{"compound": "Ti2PdSb3", "space_group": "P-4m2", "method": "vdW-DF3-opt2", "average DOS within approximately ±0.2 eV of the Fermi level [states/eV per atom]": 0.732}
{"compound": "CrNbWN3", "space_group": "P3m1", "method": "PBEsol", "remark": "not the ground state; doubtful", "average DOS within approximately ±0.2 eV of the Fermi level [states/eV per atom]": 0.585, "Voigt–Reuss–Hill shear modulus [GPa]": 196.4, "isotropic Young's modulus in the Voigt–Reuss–Hill (VRH) scheme [GPa]": 498.3, "elastic tensor component C11 [GPa]": 651.1, "elastic tensor component C12 [GPa]": 179.6, "elastic tensor component C13 [GPa]": 197.8}
{"compound": "Rb2NaCaF6", "space_group": "Fm-3m", "system": "at 6 GPa", "method": "optB88-vdW", "remark": "doubtful: a missing or small moment may come from starting with too little spin, or none", "average DOS within approximately ±0.2 eV of the Fermi level [states/eV per atom]": 1.870}
{"compound": "Heusler SnPd2Mn", "method": "LDA", "average DOS within approximately ±0.2 eV of the Fermi level [states/eV per atom]": 0.518, "average band velocity magnitude at EF [10⁵ m/s]": 5.771, "spin polarization near EF [%]": -22.69, "largest atomic spin magnetic moment [Bohr magnetons]": 3.781, "expt.": "ordered moment = 4.23 μB (for Mn, magnetic and neutron diffraction study)"}
{"compound": "AgLa2", "space_group": "I4/mmm", "method": "WC", "remark": "doubtful", "average DOS within approximately ±0.2 eV of the Fermi level [states/eV per atom]": 1.358}
{"compound": "Ga2PtMg6", "space_group": "P-62m", "method": "PBEsol", "average DOS within approximately ±0.2 eV of the Fermi level [states/eV per atom]": 0.333}
{"compound": "ZrHfGa6", "space_group": "P4/mmm", "method": "HSE06", "remark": "doubtful", "average DOS within approximately ±0.2 eV of the Fermi level [states/eV per atom]": 0.382}
{"compound": "ZnZr5", "space_group": "P-62m", "system": "[1-100]–[11-20] shear strain: +1.5%", "method": "LDA", "average DOS within approximately ±0.2 eV of the Fermi level [states/eV per atom]": 1.018}
{"compound": "Al5CuHf", "space_group": "P4/mmm", "method": "LDA", "average DOS within approximately ±0.2 eV of the Fermi level [states/eV per atom]": 0.434}
{"compound": "silver(II) sulfate", "space_group": "I-4", "method": "r2SCAN+D4", "average DOS within approximately ±0.2 eV of the Fermi level [states/eV per atom]": 0.606}
{"compound": "CuFe2MnN", "space_group": "P4/mmm", "method": "r2SCAN", "average DOS within approximately ±0.2 eV of the Fermi level [states/eV per atom]": 0.450, "spin polarization near EF [%]": -53.18, "largest atomic spin magnetic moment [Bohr magnetons]": 3.302}
{"compound": "NiPt4Co", "space_group": "P4/mmm", "method": "PBEsol", "average DOS within approximately ±0.2 eV of the Fermi level [states/eV per atom]": 1.206, "spin polarization near EF [%]": -44.68, "Voigt–Reuss–Hill shear modulus [GPa]": 109.5, "isotropic Young's modulus in the Voigt–Reuss–Hill (VRH) scheme [GPa]": 288.6, "elastic tensor component C11 [GPa]": 471.0, "elastic tensor component C12 [GPa]": 141.4}
{"compound": "RhMo3", "space_group": "Pm-3n", "system": "keeping the Nb3Rh lattice", "method": "HSE06", "average DOS within approximately ±0.2 eV of the Fermi level [states/eV per atom]": 1.120}
{"compound": "Sc2TiN2", "space_group": "Immm", "method": "HISS", "average DOS within approximately ±0.2 eV of the Fermi level [states/eV per atom]": 0.412}
{"compound": "cupric oxide", "space_group": "P42/mmc", "system": "under uniaxial strain of -2.4% in the [001] direction", "method": "PBEsol", "average DOS within approximately ±0.2 eV of the Fermi level [states/eV per atom]": 0.530, "average band velocity magnitude at EF [10⁵ m/s]": 3.140, "intraband plasma frequency ωp (isotropic average) [eV]": 3.724, "bare in-plane plasma frequency ωp,ab [eV]": 3.166, "c-axis unscreened plasma energy [eV]": 4.642, "ρ0λ averaged over transport directions [10⁻¹⁶ Ω m²]": 12.05}
{"compound": "SnCdGe2P4", "space_group": "I-4", "method": "PBEsol", "average DOS within approximately ±0.2 eV of the Fermi level [states/eV per atom]": 0.328}
{"compound": "Heusler AlCo2Nb", "space_group": "Fm-3m", "system": "[001]–[110] shear strain: +4.5%", "method": "TM", "average DOS within approximately ±0.2 eV of the Fermi level [states/eV per atom]": 0.248, "average band velocity magnitude at EF [10⁵ m/s]": 3.880, "spin polarization near EF [%]": 99.47, "largest atomic spin magnetic moment [Bohr magnetons]": 1.061, "strain-induced change in total energy [meV atom⁻¹]": 11.15, "shear stress [GPa]": 6.147, "expt.": "unstrained AlCo2Nb (Fm-3m): ordered moment = 0.67 μB (for Co)"}
{"compound": "Gd4P3Sb", "space_group": "Cmmm", "method": "PBEsol", "average DOS within approximately ±0.2 eV of the Fermi level [states/eV per atom]": 0.129, "spin polarization near EF [%]": 22.35, "Voigt–Reuss–Hill shear modulus [GPa]": 49.93, "isotropic Young's modulus in the Voigt–Reuss–Hill (VRH) scheme [GPa]": 123.6, "largest atomic spin magnetic moment [Bohr magnetons]": 6.960, "Poisson's ratio (Voigt–Reuss–Hill average)": 0.237}
{"compound": "CoVCrSi", "space_group": "F-43m", "method": "r2SCAN-L", "average DOS within approximately ±0.2 eV of the Fermi level [states/eV per atom]": 0.185, "average band velocity magnitude at EF [10⁵ m/s]": 1.393}
{"compound": "ZnAu2Sc", "space_group": "P4/mmm", "method": "r2SCAN", "average DOS within approximately ±0.2 eV of the Fermi level [states/eV per atom]": 0.395, "average band velocity magnitude at EF [10⁵ m/s]": 7.538, "intraband plasma frequency ωp (isotropic average) [eV]": 6.178, "bare in-plane plasma frequency ωp,ab [eV]": 6.280, "c-axis unscreened plasma energy [eV]": 5.968, "ρ0λ averaged over transport directions [10⁻¹⁶ Ω m²]": 10.65}
{"compound": "Mo5Ti3", "space_group": "P-4m2", "method": "MS0", "average DOS within approximately ±0.2 eV of the Fermi level [states/eV per atom]": 1.142}
{"compound": "RhNiCuAl3", "space_group": "P4mm", "method": "HSE06", "average DOS within approximately ±0.2 eV of the Fermi level [states/eV per atom]": 0.219}
{"compound": "L12 Rh3Ta", "system": "-3.6% [110] uniaxial strain, lateral dimensions fixed", "method": "r2SCAN", "average DOS within approximately ±0.2 eV of the Fermi level [states/eV per atom]": 0.466, "average band velocity magnitude at EF [10⁵ m/s]": 5.825, "strain-induced change in total energy [meV atom⁻¹]": 34.90, "uniaxial stress (+ tensile, − compressive) [GPa]": -22.85}
{"compound": "Zr3N2", "space_group": "R-3m", "system": "under uniaxial strain of +2.4% in the [1-100] direction", "method": "HSEsol", "average DOS within approximately ±0.2 eV of the Fermi level [states/eV per atom]": 0.315, "strain-induced change in total energy [meV atom⁻¹]": 8.818, "uniaxial stress (+ tensile, − compressive) [GPa]": 8.242}